At the a photodiode's simulation (drift-diffusion, with G0W0's gap and AMSET on r2SCAN's bands) level, perovskite calcium stannate (wavelength: 266, thickness: 1200, diameter: 40, bias: 3, gap: G0W0, bands: semilocal) shows a quantum efficiency at a wavelength of 266 nm of 0.00 % and a bandwidth-efficiency product of 0.00 GHz.
According to r2SCAN+rVV10, AgSbS [Pnma, #62] has a ΔHf of -0.10 eV atom⁻¹.
In experiments on Ba2V2O7 (P-1), the band gap is 3.09 eV (powder, UV-visible absorption edge). At the G0W0 with spin-orbit coupling level, barium pyrovanadate (Ba2V2O7) [P-1, #2] shows a calculated energy band gap of 6.05 eV.
According to DFT-HSE06, Sb2O(SO4)2 [P41212, #92] has a static dielectric constant ε0 of 19.0.